Calculated properties

| Crystal | Symmetry | Case | experimental value | Theory | Remark | net magnetic moment μ [μB/atom] |
|---|---|---|---|---|---|---|
| CrSb2 | I4/mcm | - | saturation moment per atom = 0.4 μB (saturation moment) | r2SCAN meta-GGA | - | 1.0 |
| orthorhombic CuGeO3 | Pmma, #51 | -1% [010] uniaxial strain | - | rVV10 | not the ground state | 0.2 |
| Fe2Ga2S5 | P-3m1, #164 | - | - | DFT-LDA | not the ground state | 0.8 |
| CuGeF6 | P-1, #2 | - | - | LDA+U | - | 0.1 |
| EuAgSeF | P4/nmm, #129 | under uniaxial strain of +3% in the [110] direction, other dimensions fixed | - | DFT (PBEsol) | - | 1.7 |
| Cs3CuF6 | P-1, #2 | - | - | r2SCAN+D3(BJ)-ATM | - | 0.2 |
| MnFe2Co3 | P4/mmm, #123 | (110) plane strained biaxially by -2.4% | - | BLYP | - | 2.3 |
| K2CrOCl5 | Cm | - | - | revM11 | - | 0.1 |
| NiCo2Sn2 | P-6m2, #187 | - | - | MS2 | not the ground state | 0.5 |
| FePd2Cu | P4/mmm, #123 | under uniaxial strain of +1.5% in the [001] direction, other dimensions fixed | - | r2SCAN meta-GGA | - | 0.9 |
| TiGe | P-6m2, #187 | - | - | DFT-LDA | - | 0.5 |
| rhombohedral LaFeO3 | R-3c | +2.4% biaxial strain in the (0001) plane | unstrained LaFeO3 (orthorhombic perovskite, Pnma): saturation moment per atom = 0.0088 μB (single crystal, in a saturating field, weak ferromagnetic moment of canted antiferromagnet, bulk) | AM05 | - | 0.8 |
| NiCN2 | R-3m, #166 | (0001) biaxial strain, ε∥ = -4.5%, ε⊥ = 0 | - | DFT-LDA | - | 0.0 |
| CuAl2-type FeGe2 | - | (110) plane strained biaxially by +0.8% | - | HSEsol | - | 0.7 |
| MnAu5 | P-62m, #189 | at a pressure of 3 GPa | - | PBEsol+SOC | - | 0.7 |
| D019 WCo3 | P63/mmc, #194 | - | - | r2SCAN+rVV10 | - | 0.4 |
| LaRuCo2 | C2/m, #12 | - | - | DFT (PBEsol) | doubtful: it relaxed to a cell whose proportions differ from the given one's by over 8% | 0.6 |
| Fe3Cd | Cmmm, #65 | - | - | rev-vdW-DF2 | doubtful: a reported test of magnetic order or of stability may not show what is said of it | 1.8 |
| ZnIrF6 | R-3, #148 | - | - | DFT-LDA | - | 0.1 |
| CoNi3Al2 | P2/m | - | - | HSE06 hybrid DFT | - | 0.6 |
| Co2AuIn | P4/mmm, #123 | - | - | LDA (VWN) | - | 0.5 |
| HfMnFe6Al4 | C2/m, #12 | - | - | optB86b-vdW+SOC | - | 0.3 |
| Zr3MnO | Pm-3m | -3% uniaxial strain along [110] | - | PBEsol+U | - | 0.7 |
| GdInO3 | R-3c | - | - | r2SCANh | - | 1.4 |
| MnAu2 | Immm | on the lattice of MnPt2 | unstrained MnAu2 (I4/mmm): saturation moment per atom = 1.16 μB (in a saturating field, field-induced ferromagnetic state, above 20 kOe) | r2SCAN meta-GGA | - | 1.4 |
| Mn9CoPt2 | P-3m1, #164 | - | - | PBEsol+SOC | not the ground state | 0.3 |
| Ir2CoCuAl4 | C222, #21 | - | - | HSE06 hybrid DFT | - | 0.2 |
| MnFe2Si | Fm-3m, #225 | - | saturation moment per atom = 0.6 μB (L2_1, 5 K, bulk, prepared at 900 C) | DFT-LDA | - | 0.7 |
| Li2ReBr6 | R-3, #148 | - | - | DFT (PBEsol) | not the ground state | 0.3 |
| W2CrSi2C5 | P3m1, #156 | with the lattice vectors of W2HfSi2C5 | - | DFT-LDA | - | 0.2 |
| Ag2MnSnSe4 | I-42m, #121 | - | - | DFT (PBEsol) | - | 0.6 |
| FeCu2Pt | P4/mmm, #123 | - | - | r2SCAN meta-GGA | - | 0.9 |